compound, symmetry, theory, volume [Å³/atom], experiment
K₃NbO₂SSe, Cm, GGA-PBEsol, 27.8, -
Ag₃Co₃Ni₂, Cmmm, N12, 12.9, -
InAlSe2, I4/mcm, SG4, 24.4, -
C₄GeN₈Si, P4̄3m, r2SCAN meta-GGA, 22.0, -
CrN₂Ta₂W, P4mm, SCAN+rVV10, 11.5, -
La3Bi7, Cmmm, GGA-PBEsol, 30.5, -
Ni₂Pt, C2/m, r2SCAN meta-GGA, 12.3, -
Al₂AuPd, Pmn2₁, GGA-PBEsol, 16.0, -
AuBr₂Rb₃, Immm, r2SCAN meta-GGA, 41.8, -
Bi₂SSe₂, C2/m, HSE06+D3(BJ), 26.3, -
K2MgSnTe4, I-42m, HSE06 hybrid DFT, 35.0, -
KO₃Ta, Pm3̄m, DFT-LDA, 12.3, "volume 12.69 Å³/atom (298 K, diffraction)"